Calculated properties

Formula & Space group & Case & Functional & Remark & Result & experimental value \\
\hline
HfO₄Sn & P4/mmm & - & DFT-PBE & - & formation energy -2.33 eV per atom & - \\
ZrNbCN & R3m & +2% uniaxial strain along [11-20] & DFT-PBEsol & - & volume 11.6 Å³ per atom & - \\
ordered AlP₀.₅Sb₀.₅ & R3̄m & - & SCAN & doubtful & mean Fermi velocity 10.77 10⁵ m/s & - \\
Si₂Ta & Fm3̄m & - & r2SCAN+rVV10 & - & computed band gap 0.00 eV & Si2Ta (P6222): band gap = 0 eV (a metal, no gap) \\
PtNiSi & Amm2 & - & DFT (LDA) & - & density of states within about 0.2 eV of the Fermi level 0.224 states/eV per atom & - \\
CSiZr₂ & Pmmn & - & DFT-r2SCAN & - & density of states within about 0.2 eV of the Fermi level 0.233 states/eV per atom & - \\
BGaN₂ & Aem2 & - & DFT (LDA) & - & computed smallest direct gap 3.385 eV & - \\
KLaZr2O6 & P4/mmm & - & DFT-PBE & - & elastic constant C33 321.2 GPa; elastic constant C44 68.22 GPa; Poisson's ratio (Hill average) 0.273; longitudinal speed of sound in a polycrystal 7.100 km/s; transverse speed of sound in a polycrystal 3.967 km/s; elastic Debye temperature 541.0 K & - \\
Bi₂FeLaO₆ & R3 & under 5 GPa & DFT-PBEsol & doubtful & hole mass (harmonic mean over directions) 2.099 m_e & - \\
In2TeP & Imma & - & DFT (LDA) & - & formation energy -0.04 eV per atom & - \\
Ga₃N₂P & P3m1 & - & optB86b-vdW & doubtful: it includes the strain energy of another functional's geometry & formation energy -0.34 eV per atom & - \\
ordered PdCoGe₀.₅Si₁.₅ & Pm & - & DFT-PBE & - & density 7.335 g/cm³; mean distance to the nearest neighbour 2.339 Å; lattice constant a 5.453 Å; lattice constant b 3.353 Å; lattice constant c 6.037 Å; β of the conventional cell 90.91 ° & - \\
Al₂Be₂CdNi & Pm & under 12 GPa & DFT-PBEsol & - & density of states within about 0.4 eV of the Fermi level 0.347 states/eV per atom & - \\
moissanite-6H (CSi) & - & P63mc starting geometry (form 1) & DFT-PBEsol & - & density 3.221 g/cm³; mean distance to the nearest neighbour 1.885 Å; lattice constant a 3.079 Å; lattice constant c 15.11 Å; shortest distance from Si to another atom 1.884 Å & density = 3.22 g/cm³ (6H, ceramic, hot pressed, 92% 6H with minor other polytypes, minimal porosity), a = 3.073, c = 15.07 Å (α, 6H) \\
FeRu & Cm & (001) in-plane biaxial strain of +0.5% & MACE-MPA-0 (machine-learned potential) & - & volume 12.8 Å³ per atom & - \\
Se₄TaZr & - & 2D sheet, +1.6% in-plane biaxial strain & DFT (LDA) & - & work function 5.21 eV & - \\
M'-LuO₄Ta & - & (001) in-plane biaxial strain of +1% & DFT-PBEsol & - & mean electron effective mass 1.89 electron masses & - \\
ZB AsGa & - & - & DFT-r2SCAN & - & mean electron effective mass 0.05 electron masses & electron mass = 0.068 m_e (zincblende, 300 K) \\
Se₁₀Ta₃V & Pm & - & DFT (LDA) & - & density 6.266 g/cm³; mean distance to the nearest neighbour 2.416 Å; lattice constant a 7.932 Å; lattice constant b 4.972 Å; lattice constant c 9.825 Å; β of the conventional cell 108.9 ° & - \\
O₃Rb₂Sn₂ & R3̄m & (0001) in-plane biaxial strain of +1% & DFT-PBE & - & energy relative to the unstrained cell 1.153 meV/atom; mean in-plane stress, positive in tension 0.885 GPa & - \\
tetragonal BaO₃Ti & P4mm & under 4 GPa & DFT-PBEsol & - & computed smallest direct gap 2.052 eV & BaO3Ti (tetragonal, P4mm) at ambient pressure: smallest direct gap = 3.05 eV (single crystal, 298 K, from k^2 extrapolation, optical absorption edge) \\
CNNbTa & P4/mmm & - & DFT-r2SCAN & - & volume 10.9 Å³ per atom & - \\
spinel Co₂NiS₄ & - & - & DFT-r2SCAN & - & formation energy -0.56 eV per atom & - \\
hcp Sc & - & under 1.5 GPa & DFT-PBEsol & - & lattice constant a 3.251 Å; lattice constant c 5.036 Å; density 3.239 g/cm³; mean distance to the nearest neighbour 3.141 Å; shortest distance from Sc to its first shell of neighbours 3.141 Å; longest distance from Sc to its first shell of neighbours 3.251 Å & Sc (hexagonal, P63/mmc) at ambient pressure: a = 3.31 Å; Sc (α, P63/mmc) at ambient pressure: density = 3 g/cm³ (300 K) \\
AlCu & Pm3̄m & - & DFT-PBE & - & lattice constant a 2.987 Å; density 5.642 g/cm³; mean distance to the nearest neighbour 2.587 Å; shortest distance from Al to its first shell of neighbours 2.587 Å; longest distance from Al to its first shell of neighbours 2.587 Å & AlCu (body-centered orthorhombic): density = 5.13 g/cm³ \\
PtS₆SnTa & P3m1 & - & rev-vdW-DF2 & - & volume 20.4 Å³ per atom & - \\
Zn4SeTe3 & I-42m & - & DFT-r2SCAN & - & formation energy -0.63 eV per atom & - \\
CuMnSb & I4̄m2 & (001) in-plane biaxial strain of -2% & DFT-PBE & - & volume 18.6 Å³ per atom & - \\
AgO₃Ta & R3̄c & - & DFT-PBEsol & - & volume 12.0 Å³ per atom & AgO3Ta (R3c): volume = 12.10 Å³/atom (diffraction) \\
GaBO2Se & Ima2 & - & DFT-PBE & doubtful: it includes the strain energy of another functional's geometry & formation energy -1.43 eV per atom & - \\
Ba₂O₆SnTi & P4/mmm & (001) in-plane biaxial strain of -1.5% & DFT-PBEsol & - & strain normal to the (001) plane 1.050 % & - \\
InNa7O4 & Cmmm & - & MACE-MPA-0 (machine-learned potential) & - & volume 18.2 Å³ per atom & - \\